* akimotoite (MgSiO<sub>3</sub>): r2SCAN cell volume per atom 9 Å³/atom; vs observed: volume 8.75 Å³/atom (diffraction)
* Ti2Al2C3 (space group C2/m): MACE-MPA-0 (machine-learned potential) cell volume per atom 12 Å³/atom
* ordered Mg<sub>0.5</sub>Cd<sub>0.5</sub>Te (space group Amm2, orthorhombic): WC cell volume per atom 34 Å³/atom
* Y6ScGaN8 (space group P2/m), -3% biaxial strain in the (001) plane: MACE-MPA-0 (machine-learned potential) cell volume per atom 13 Å³/atom
* Sn3Sb2Se6 (space group P-31m): r2SCAN cell volume per atom 29 Å³/atom
* Na2PbF2I4 (space group I4/mmm): HSE06 cell volume per atom 32 Å³/atom
* YPt2Ge2 (space group P4/nmm): HSE06 cell volume per atom 18 Å³/atom
* ordered Hf<sub>0.75</sub>Zr<sub>0.25</sub>O<sub>2</sub> (space group P-1, triclinic): SevenNet-0+D3(BJ) (machine-learned potential) cell volume per atom 10 Å³/atom